Computed values

VTa2NbN4 (space group P3m1, no. 156) was studied in GGA-PBE, where its energy of formation equals -0.79 eV/atom.
Mn7CoCr4O16 (space group C222, no. 21) was studied in PBE+U, where its energy of formation equals -2.13 eV/atom.
MgP2H8 (space group P-3m1, no. 164) was studied in GGA-PBEsol (remark: doubtful: it includes the strain energy of another functional's geometry), where its energy of formation equals 0.33 eV/atom.
MgCaO2 (space group P3m1, no. 156) was studied in GGA-PBEsol, where its energy of formation equals -2.71 eV/atom.
SnPtS4 (space group P2/m) was studied in DFT-LDA (remark: doubtful: it includes the strain energy of another functional's geometry), where its energy of formation equals -0.57 eV/atom.
CdSnSTe (space group R3m, no. 160) was studied in GGA-PBEsol, where its energy of formation equals -0.32 eV/atom.
Within GGA-PBE, Ta2S5 (space group Cmmm, no. 65) is found to have an energy of formation of -0.62 eV/atom.
Within GGA-PBEsol, HfTi (space group C2, no. 5) is found to have an energy of formation of 0.02 eV/atom.
2H-SiC (space group P6_3mc, no. 186) (started as wurtzite) was studied in DFT-LDA (remark: doubtful: it includes the strain energy of another functional's geometry), where its energy of formation equals -0.29 eV/atom. Experiment gives SiC (3C, F-43m) a formation enthalpy of -62.7 kJ/mol (298 K).
Within r²SCAN, Ti3Ir3Ge2Si (space group P3, no. 143) is found to have an energy of formation of -0.86 eV/atom.
CdZnS2 (space group P3m1) was studied in GGA-PBEsol, where its energy of formation equals -0.70 eV/atom.
Within PET-OMat-S (machine-learned potential), Hf3Ni4 (space group R-3, no. 148) is found to have an energy of formation of -0.50 eV/atom.
B2 YZn (space group Pm-3m) was studied in r²SCAN, where its energy of formation equals -0.41 eV/atom. Experiment gives it a formation enthalpy of -89.7 kJ/mol (give or take 0.023, extrapolated from higher temperatures, at 298 K, from the vapour pressure of zinc).
Within PET-MAD-S 1.6 (machine-learned potential), Ba2SnTiSe6 (space group Pmm2, no. 25) is found to have an energy of formation of -1.40 eV/atom.
FeZnC2O6 (space group P-1, no. 2) was studied in PBE+U, where its energy of formation equals -1.81 eV/atom.
Within BLYP, Mg5ZnO6 (space group Cmmm, no. 65) (remark: doubtful: it includes the strain energy of another functional's geometry) is found to have an energy of formation of -2.70 eV/atom.